Simulation summary

Crystal  Symmetry  Case  measured  Theory  Remark  Result
PdNiSi2  Pmn21  -0.5% biaxial strain in the (100) plane  -  SevenNet-l3i5 (machine-learned potential)  -  energy relative to the unstrained cell 0.181 meV/atom; mean in-plane stress, positive in tension -0.427 GPa
Cu<sub>3</sub>Au<sub>5</sub>  I4/mmm, tetragonal  ε_[110] = -0.8%, uniaxial  -  EAM (force field)  -  volume 14.6 Å³ per atom
PbHfO<sub>3</sub> (lead hafnium oxide)  Pnma, orthorhombic  -  -  DFT-PBE  -  density 10.20 g/cm³; mean distance to the nearest neighbour 2.196 Å; lattice constant a 5.851 Å; lattice constant b 8.259 Å; lattice constant c 5.843 Å; shortest distance from Pb to another atom 2.591 Å
ordered W<sub>0.5</sub>Mo<sub>0.5</sub>Te<sub>2</sub>  -  two-dimensional structure  -  DFT-PBE  -  electron affinity 3.15 eV
Ag<sub>2</sub>InSn  P-6m2, hexagonal  ε_[0001] = -1.5%, uniaxial  -  DFT-PBE  -  volume 22.1 Å³ per atom
ZnCl<sub>2</sub> (zinc(II) chloride)  -  two-dimensional structure  -  DFT-PBE  -  theoretical smallest direct gap 4.732 eV
Ge<sub>2</sub>SiC  Pmm2, orthorhombic  at a pressure of 5 GPa  -  PET-OMat-S (machine-learned potential)  -  volume 16.3 Å³ per atom
ordered GaAs<sub>0.75</sub>P<sub>0.25</sub>  Cm, monoclinic  -  GaAs0.75P0.25 (alloy, F-43m): electron mass 0.15 m_e (5.7e+18 carriers per cm³, 300 K, n-type, reflectivity and Faraday rotation)  r2SCAN+D3(BJ)  -  electron effective mass 0.15 electron masses
Mn6IrNiN2  P4/mmm  at 5 GPa  -  DFT (LDA)  -  change in volume -1.424 %
Zr<sub>2</sub>CB  P4/mmm, tetragonal  at the lattice parameters of Zr<sub>2</sub>CN  -  MACE-MPA-0 (machine-learned potential)  -  shear modulus (Hill average) 158.1 GPa; Young's modulus (Hill average) 404.5 GPa; elastic constant C11 492.6 GPa; elastic constant C12 249.6 GPa; elastic constant C13 161.7 GPa; elastic constant C33 614.2 GPa
MnFeCo<sub>3</sub>Ni<sub>3</sub>  P4mm, tetragonal  ε_[110] = -1%, uniaxial  -  DFT-PBEsol  -  magnetic moment 1.32 μB per atom
YRu<sub>2</sub>Si<sub>2</sub>  I4/mmm, tetragonal  -  -  DFT-r2SCAN  without LO-TO splitting  highest zone-center phonon 402 cm⁻¹
ordered WS<sub>1.5</sub>Te<sub>0.5</sub>  P3m1, trigonal  -  -  GW (G0W0@PBE)  -  theoretical band gap 0.95 eV
InAlP2  P-4m2  -  Al0.5In0.5P (alloy, F-43m): smallest direct gap 2.69 eV (film, 5 K)  HSE06@PBE  -  theoretical smallest direct gap 2.527 eV
PbTiN<sub>2</sub>  R-3m, rhombohedral  -  -  MACE-MPA-0 (machine-learned potential)  -  elastic constant C44 60.51 GPa
Cd<sub>2</sub>SnS<sub>2</sub>Se  P3m1, trigonal  -  -  MS2  -  theoretical band gap 0.00 eV
InAg<sub>3</sub>O<sub>2</sub>  Pmma, orthorhombic  -  -  DFT-PBEsol  doubtful: the average over energy may be far from the value at the Fermi level itself, and can even change the other way  density of states within about 0.4 eV of the Fermi level 0.179 states/eV per atom
KNi<sub>2</sub>Se<sub>2</sub>  I4/mmm, tetragonal  (001)-plane biaxial strain: +1.6%  -  DFT-PBE  -  density of states within about 0.2 eV of the Fermi level 1.193 states/eV per atom; energy relative to the unstrained cell 1.736 meV/atom; mean in-plane stress, positive in tension 0.855 GPa
VNbCN  P3m1  -1.5% biaxial strain in the (11-20) plane  -  DFT-PBE  -  volume 9.7 Å³ per atom
AlB3N4  Pmm2  -  -  GFN1-xTB (tight binding)  doubtful: it relaxed to a cell whose proportions differ from the given one's by over 8%  theoretical band gap 0.62 eV
HfNbGe4  F222  +3% biaxial strain in the (001) plane  -  DFT-PBE  -  lattice constant a 5.316 Å; lattice constant b 9.098 Å; lattice constant c 8.921 Å; density 8.651 g/cm³; mean distance to the nearest neighbour 2.696 Å; shortest distance from Ge to its first shell of neighbours 2.687 Å
Mg<sub>2</sub>HgSeTe<sub>2</sub>  P3m1, trigonal  -  -  WC  -  lowest optical phonon at the zone centre (negative if imaginary) 24.22 cm⁻¹
BiSbSeTe<sub>2</sub>  P2<sub>1</sub>/m, monoclinic  ε_[100] = -1.2%, uniaxial  -  PBE+D3(BJ)  -  longest distance from Te to its first shell of neighbours 3.072 Å; mean transverse strain 0.388 %
LiCr<sub>3</sub>O<sub>8</sub>  Pnnm, orthorhombic  ε_[001] = -1%, uniaxial  -  DFT-r2SCAN  not the ground state  lattice constant a 6.251 Å; lattice constant b 8.231 Å; lattice constant c 5.393 Å; density 3.482 g/cm³; mean distance to the nearest neighbour 1.690 Å; shortest distance from Cr to its first shell of neighbours 1.572 Å
Fe2Co5Ni  P4/mmm  -  -  DFT-PBEsol  -  volume 10.6 Å³ per atom
TiVTe<sub>4</sub>  -  two-dimensional structure  -  DFT-PBEsol  -  mean distance to the nearest neighbour 2.700 Å; height between the outermost atoms 3.536 Å; lattice constant a 3.600 Å; lattice constant b 6.178 Å; mean distance from the Te site to its 3 nearest neighbours 2.711 Å
BaSrTiSnO<sub>6</sub>  P4/nmm, tetragonal  -  -  r2SCAN0  doubtful: the cells may differ in a second way, such as a distortion that only some of them made, so their differences needn't come from the stated change  theoretical band gap 5.35 eV
BiSb<sub>5</sub>Te<sub>9</sub>  -  two-dimensional structure  -  revPBE  -  theoretical smallest direct gap 0.941 eV
δ-vanadium(III) nitride  -  -  -  SevenNet-l3i5 (machine-learned potential)  without LO-TO splitting  highest zone-center phonon 111 cm⁻¹
hcp rhenium  P6<sub>3</sub>/mmc, hexagonal  -  -  DFT-PBEsol  without LO-TO splitting  highest zone-center phonon 117 cm⁻¹
Ca3SiO  Imma  +2% biaxial strain in the (001) plane  -  PET-OMAD-S (machine-learned potential)  -  energy relative to the unstrained cell 6.945 meV/atom; mean in-plane stress, positive in tension 2.658 GPa
TaAl<sub>5</sub>  P-3m1, trigonal  -  -  PET-MAD-S 1.6 (machine-learned potential)  -  bulk modulus 114 GPa